## CuCoO2 (I213)
r2SCAN+U results
volume: 16.3 Å3/atom
experiment: CuCoO2 (R-3m): volume 10.05 Å³/atom (diffraction)

## monoclinic LaSc2Ge3 (C2/c)
DFT (r2SCAN) results
volume: 22.9 Å3/atom

## tetragonal CsV2As2 (I4/mmm)
DFT (r2SCAN) results
volume: 25.7 Å3/atom

## triclinic Ag2ZnPtS4 (P1)
r2SCAN+rVV10 results
volume: 18.6 Å3/atom